Simulation summary

We ran DFT-PBEsol on HgZnSe2 (P3m1) (-2.4% uniaxial strain along [1-100]) and found that its strain energy is 2.277 meV atom⁻¹ and its uniaxial stress (tension positive) is -1.125 GPa.
When δ-TaN (Fm-3m) is calculated with DFT (LDA), the average band velocity magnitude at EF is 10.88 10⁵ m/s.
When Pb4Ge2Se4TeS (Amm2, orthorhombic) (on the lattice of Pb4Sn2Se4TeS) is calculated with DFT-PBEsol, the calculated energy band gap is 0.6 eV.
When Bi3SbSe3Te3 (Cm, monoclinic) (+1% biaxial strain in the (001) plane) is calculated with MACE-MPA-0 (machine-learned potential), the strain energy is 0.656 meV atom⁻¹ and the mean in-plane stress (negative in compression) is 0.307 GPa.
When Au2AgIn2 (P3m1, trigonal) is calculated with DFT (LDA) (remark: doubtful), the density of states within about 0.2 eV of the Fermi energy is 0.332 states/eV per atom.
When MgMn4O8 (R-3m, rhombohedral) is calculated with DFT-PBE (remark: doubtful: it includes the strain energy of another functional's geometry), the E_f is -1.8 eV atom⁻¹.
We ran DFT-PBEsol on SiGe15 (P3m1, trigonal) (+2% biaxial strain in the (0001) plane, other dimensions held) (remark: doubtful) and found that its strain energy is 9.171 meV atom⁻¹.
When europium digermanide (EuGe2) (P6/mmm, hexagonal) is calculated with DFT-PBEsol, the calculated energy band gap is 0.0 eV.
When a nanosheet of Bi4SeTe5 (+1% uniaxial strain along a shortest lattice vector) is calculated with PBEsol+D3 (remark: doubtful), the E_vac − E_CBM is 4.8 eV.
We ran DFT-PBE on Ta2TiC3 (Immm) and found that its unit-cell edge length a is 3.136 Å, its lattice parameter b is 4.437 Å, its unit cell dimension c is 9.406 Å, its mass per unit volume is 11.31 g/cm^3, its avg. NN distance rNN is 2.204 Å and its minimum first-shell distance around Ti is 2.202 Å.
When MgCdSn2O6 (R3) is calculated with DFT-PBEsol, the atomic volume is 12 Å³/atom.
We ran DFT-PBEsol on cubic germanium telluride and found that its unit-cell edge length a is 5.901 Å, its mass per unit volume is 6.473 g/cm^3 and its avg. NN distance rNN is 2.950 Å. Experiment gives it a = 6.012 Å (diffraction) and a density of 6.19 g/cm³ (β, cubic).
We ran PET-OMAD-S (machine-learned potential) on ZrTiSiGe (Pmmm, orthorhombic) and found that its min. optical phonon freq. at Γ (imag. as negative) is 79.40 cm-1.
We ran DFT-PBEsol on Pd2Zn (Cmcm, orthorhombic) (at 8 GPa) and found that its calculated energy band gap is 0.0 eV.
We ran PBE0 on cesium hexabromoplatinate (Cs2PtBr6) (Fm-3m, cubic) (on the lattice of Cs2PtCl6) and found that its calculated energy band gap is 2.8 eV. In experiments on unstrained Cs2PtBr6 (Fm-3m), the optical gap is 1.88 eV (powder).
We ran DFT-PBEsol on PtRu3 (R-3m, rhombohedral) (-3% uniaxial strain along [1-100]) and found that its atomic volume is 14 Å³/atom.